DFT results

CdZn2Se3 (P3m1), at 1.5 GPa by r2SCAN meta-GGA -> mean atomic volume 24.1 A^3/atom
VSn2S3Se3 (R3), -1.2% biaxial strain in the (0001) plane by r2SCAN+D3(BJ) -> mean atomic volume 22.8 A^3/atom
orthorhombic B4HfV (Pmmm, #47), 1/1 SL by DFT-LDA -> mean atomic volume 8.6 A^3/atom
zinc-blende mercury selenide (F-43m, #216), -1% (111) biaxial strain by HSE06 hybrid DFT -> mean atomic volume 29.2 A^3/atom; vs expt.: unstrained HgSe (F-43m): volume = 27.98 Å³/atom (diffraction)
CuO (P3m1) by r2SCAN+D3(BJ) (remark: doubtful: a missing or small moment may come from starting with too little spin, or none) -> mean atomic volume 11.0 A^3/atom; vs expt.: CuO (C2/c): volume = 10.11 Å³/atom (diffraction)
Ti6Ga2C (P4/mmm), -1% uniaxial strain along [001] by r2SCAN meta-GGA -> mean atomic volume 15.0 A^3/atom
rhombohedral nickel subsulfide (R32, #155) by GGA-PBEsol -> mean atomic volume 12.8 A^3/atom; vs expt.: volume = 13.50 Å³/atom (diffraction)
MgLa2N2 (Fmmm) by WC -> mean atomic volume 19.2 A^3/atom
In3GaAs3Sb (Pm), +0.75% uniaxial strain along [001] by SOGGA11 -> mean atomic volume 29.0 A^3/atom
MgPbSe2 (P-3m1) by r2SCAN meta-GGA -> mean atomic volume 25.1 A^3/atom
Al (Pm-3n) by r2SCAN meta-GGA -> mean atomic volume 16.3 A^3/atom; vs expt.: Al (Fm-3m): volume = 16.60 Å³/atom (diffraction)
1T-vanadium disulfide, +2.4% [11-20] uniaxial strain by DFT-LDA (remark: doubtful) -> mean atomic volume 15.7 A^3/atom